DFT results

compound; space group; case; functional; remark; result; measured
body-centered tetragonal In; -; [001] axis strained uniaxially by -2%; BLYP; doubtful; "energy relative to the unstrained structure 0.249 meV per atom; uniaxial stress σ (positive in tension) -0.038 GPa"; -
TiGeO4; #119; -2.4% (110) biaxial strain; HSE06; -; "calculated lowest direct bandgap 4.281 eV; energy relative to the unstrained structure 11.51 meV per atom; mean in-plane normal stress in the tension-positive convention -7.137 GPa"; -
Cs2NaLiTe2; #115; -; r2SCAN; -; "average electronic part of the relative permittivity 4.063; directionally averaged long-wavelength refractive index 2.016; extraordinary minus ordinary refractive index -0.054"; -
Sr4MnPdO6; #12; -; r2SCAN; -; average volume per atom 14.9 Å3/atom; -
Fr2Na3Br4Cl; C2/m; -; r2SCAN; -; "ρ 4.109 g cm⁻³; average distance from each atom to its closest neighbor 3.010 Å; a-axis lattice constant 15.87 Å; unit-cell edge length b 4.736 Å; cell parameter along the c axis 11.32 Å; angle between the a and c axes of the conventional cell 124.3 degrees"; -
Mo2IrSi3; #123; -; BEEF-vdW; without LO-TO splitting; ω_max(Γ) 354 1/cm; -
LuIrSi3; #107; -; r2SCAN; -; heat of formation -0.74 eV per atom; -
MgPb5ZnTe7; #160; -; MACE-MPA-0 (machine-learned potential); -; average volume per atom 42.2 Å3/atom; -
WAlO4; #65; -; vdW-DF2; -; average volume per atom 10.7 Å3/atom; WAlO4 (C2/m): volume = 9.78 Å³/atom (diffraction)
SnGe2SiO8; #81; -; r2SCAN; -; calculated bandgap 4.02 eV; -
SnCdS2; Pmmm; -; optB88-vdW; doubtful: it includes the strain energy of another functional's geometry; heat of formation -0.68 eV per atom; -
Y2AsTe; #166; -; PBEsol; -; average volume per atom 25.9 Å3/atom; -